With PBE, we obtain for ScGaO3 (R32) a bulk modulus K of 184 GPa.

Calculations on RuNi3Si4 (#6) with SevenNet-l3i5 (machine-learned potential) yield a bulk modulus K of 176 GPa.

Calculations on ordered Zr0.5Hf0.5N (#123) with PET-MAD-S 1.6 (machine-learned potential) yield a bulk modulus K of 218 GPa.

With PBEsol, we obtain for MoNi2Al (#225) a bulk modulus K of 217 GPa.

Measurements on HfGeO4 (I41/a) find a bulk modulus of 242 GPa. With PBEsol, we obtain for HfGeO4 (#113) a bulk modulus K of 223 GPa.

Calculations on Cd2Zn4S3Te3 (Cm) with Stillinger-Weber (force field) yield a bulk modulus K of 71 GPa.

Calculations on MgCuSSe (#25) with PET-OMat-S (machine-learned potential) yield a bulk modulus K of 60 GPa.

With PBE, we obtain for L12-ordered CoPd3 a bulk modulus K of 171 GPa.

Calculations on Sr3Al3Si2TaO14 (#150) with PBEsol yield a bulk modulus K of 103 GPa.

In the lab, TiSi2 (Fddd) shows a bulk modulus of 148.9 GPa (single crystal, Hill average of Nakamura's measured elastic constants). Calculations on C40 TiSi2 (P6222) with MACE-MPA-0 (machine-learned potential) yield a bulk modulus K of 169 GPa.

With PBEsol, we obtain for Cu2AlGaO4 (#164) a bulk modulus K of 174 GPa.

In experiments on LiBr (NaCl structure, Fm-3m), the bulk modulus is 24.27 GPa (Murnaghan fit to 45 kbar, piston displacement compression). Calculations on zinc-blende LiBr with PBEsol yield a bulk modulus K of 21 GPa.

With SevenNet-l3i5 (machine-learned potential), we obtain for BaTaAsO2 (#123) a bulk modulus K of 133 GPa.

With PBEsol, we obtain for cubic CsMnF3 a bulk modulus K of 69 GPa.

With PET-OMAD-S (machine-learned potential), we obtain for ZnSiN2 (R3m) a bulk modulus K of 182 GPa.

Calculations on In3As2Sb (#156) with PET-OMAD-S (machine-learned potential) yield a bulk modulus K of 47 GPa.

With PET-OMat-S (machine-learned potential), we obtain for WReO6 (P4/mmm) a bulk modulus K of 226 GPa.

With LDA, we obtain for PbBi2SnO6 (#146) a bulk modulus K of 83 GPa.

With MACE-MPA-0 (machine-learned potential), we obtain for SrCaZr2O6 (#65) a bulk modulus K of 149 GPa.

With PBEsol, we obtain for LuIn3 (#221) (constrained to the LaIn3 lattice) a bulk modulus K of 33 GPa.

Calculations on EuPbTe2 (R-3m) with PET-OMat-S (machine-learned potential) yield a bulk modulus K of 36 GPa.

With RPBE, we obtain for MgCd2ZnO4 (Pm) a bulk modulus K of 106 GPa.

With MACE-MPA-0+D3(BJ) (machine-learned potential), we obtain for In2TeSe (P3m1) a bulk modulus K of 22 GPa.

With SevenNet-0 (machine-learned potential), we obtain for CdInAlO4 (#160) a bulk modulus K of 146 GPa.